Computed values

* cubic RhSbTe in P2_13: r2SCAN slope of Eg versus pressure 5.2 meV/GPa, calculated derivative of the band gap with respect to ln V -0.59 eV, calculated dE_g^dir/d ln V -0.56 eV, K 113 GPa
* monoclinic MgCd(NO2)4·2H2O in C2/c: r2SCAN slope of Eg versus pressure -33.5 meV/GPa, calculated derivative of the band gap with respect to ln V 0.86 eV, calculated dE_g^dir/d ln V 1.08 eV, K 25.8 GPa
* hexagonal Ba5Re3O18N in P6_3cm: r2SCAN slope of Eg versus pressure -31.7 meV/GPa, calculated derivative of the band gap with respect to ln V 1.71 eV, calculated dE_g^dir/d ln V 1.63 eV, K 54.0 GPa
* triclinic C14H24Br3CoN4 in P-1: r2SCAN+rVV10 slope of Eg versus pressure -21.4 meV/GPa, calculated derivative of the band gap with respect to ln V 0.30 eV, calculated dE_g^dir/d ln V -0.29 eV, K 14.0 GPa
* tetragonal gold indium sulfide (AuInS2) in I-42m: r2SCAN+rVV10 slope of Eg versus pressure 11.9 meV/GPa, calculated derivative of the band gap with respect to ln V -0.33 eV, K 27.6 GPa
* monoclinic AuKBr2Cl2 in C2/c: r2SCAN+rVV10 slope of Eg versus pressure -71.6 meV/GPa, calculated derivative of the band gap with respect to ln V 1.20 eV, calculated dE_g^dir/d ln V 0.72 eV, K 16.8 GPa
* tetragonal ScSr2O3Br in P4/nmm: r2SCAN+rVV10 slope of Eg versus pressure 62.3 meV/GPa, calculated derivative of the band gap with respect to ln V -3.47 eV, calculated dE_g^dir/d ln V -2.87 eV, K 55.8 GPa
* triclinic AgC3N2H6S in P-1: r2SCAN+rVV10 slope of Eg versus pressure 34.0 meV/GPa, calculated derivative of the band gap with respect to ln V -0.56 eV, calculated dE_g^dir/d ln V -0.42 eV, K 16.6 GPa
* MnPS3 in R-3: r2SCAN+rVV10 slope of Eg versus pressure -68.0 meV/GPa, calculated derivative of the band gap with respect to ln V 1.73 eV, calculated dE_g^dir/d ln V 1.46 eV, d ln M/d ln V 0.08, K 25.4 GPa
* Ba5B4TeO14 in P4/mnc: r2SCAN slope of Eg versus pressure 37.1 meV/GPa, calculated derivative of the band gap with respect to ln V -2.82 eV, calculated dE_g^dir/d ln V -3.07 eV, K 75.9 GPa
* orthorhombic Na3B3O7H2 in Pnma: r2SCAN slope of Eg versus pressure 75.7 meV/GPa, calculated derivative of the band gap with respect to ln V -4.08 eV, calculated dE_g^dir/d ln V -4.26 eV, K 53.9 GPa
* monoclinic sodium antimony disulfide in C2/c: r2SCAN slope of Eg versus pressure -188 meV/GPa, calculated derivative of the band gap with respect to ln V 4.71 eV, calculated dE_g^dir/d ln V 3.83 eV, K 25.1 GPa
* triclinic C36H36N2Si2 in P-1: r2SCAN+rVV10 slope of Eg versus pressure -74.5 meV/GPa, calculated derivative of the band gap with respect to ln V 0.75 eV, calculated dE_g^dir/d ln V 0.71 eV, K 10.1 GPa
* orthorhombic vanadyl arsenate (VO(AsO4)) in Pnma: r2SCAN slope of Eg versus pressure 7.4 meV/GPa, calculated derivative of the band gap with respect to ln V -0.25 eV, calculated dE_g^dir/d ln V -0.30 eV, K 34.2 GPa
* triclinic C16H6AuCuF10N2 in P1: r2SCAN+rVV10 slope of Eg versus pressure -194 meV/GPa, calculated derivative of the band gap with respect to ln V 2.64 eV, calculated dE_g^dir/d ln V 2.64 eV, K 13.6 GPa
* orthorhombic calcium gallium fluoride (Ca2GaF7) in Pnma: r2SCAN slope of Eg versus pressure 66.0 meV/GPa, calculated derivative of the band gap with respect to ln V -4.90 eV, calculated dE_g^dir/d ln V -4.90 eV, K 74.2 GPa
* monoclinic OsO2F3 in Pc: r2SCAN+rVV10 slope of Eg versus pressure 9.7 meV/GPa, calculated derivative of the band gap with respect to ln V -0.22 eV, calculated dE_g^dir/d ln V -0.22 eV, K 22.3 GPa
* BaSnO3 in P21/c: r2SCAN slope of Eg versus pressure 48.4 meV/GPa, calculated derivative of the band gap with respect to ln V -5.10 eV, calculated dE_g^dir/d ln V -5.10 eV, K 105 GPa; vs expt.: BaSnO3 (cubic perovskite, Pm-3m): bulk modulus = 178 GPa (powder, high-pressure x-ray diffraction)
* RbCeNiS3 in Cmcm: r2SCAN+rVV10 slope of Eg versus pressure -18.5 meV/GPa, calculated derivative of the band gap with respect to ln V 0.59 eV, calculated dE_g^dir/d ln V 0.61 eV, d ln M/d ln V 0.89, K 31.8 GPa
* rhombohedral sodium manganese chloride (Na2MnCl6) in R-3: r2SCAN+U+rVV10 slope of Eg versus pressure -81.3 meV/GPa, calculated derivative of the band gap with respect to ln V 1.42 eV, calculated dE_g^dir/d ln V 0.57 eV, d ln M/d ln V 0.18, K 17.4 GPa
* triclinic C24H20N6O2 in P-1: r2SCAN+rVV10 slope of Eg versus pressure 34.9 meV/GPa, calculated derivative of the band gap with respect to ln V -0.52 eV, calculated dE_g^dir/d ln V -0.51 eV, K 14.9 GPa
* rhombohedral gallium aluminum vanadium oxide (GaAl2VO6) in R3: r2SCAN+U slope of Eg versus pressure -1.2 meV/GPa, calculated derivative of the band gap with respect to ln V 0.29 eV, calculated dE_g^dir/d ln V 0.56 eV, d ln M/d ln V 0.11, K 238 GPa
* MgV(CO3)2 in R-3: r2SCAN+U slope of Eg versus pressure -26.8 meV/GPa, calculated derivative of the band gap with respect to ln V 3.10 eV, calculated dE_g^dir/d ln V 2.88 eV, d ln M/d ln V 0.06, K 116 GPa
* SrCaSn in Pnma: r2SCAN slope of Eg versus pressure -39.9 meV/GPa, calculated derivative of the band gap with respect to ln V 1.27 eV, calculated dE_g^dir/d ln V 1.29 eV, K 31.9 GPa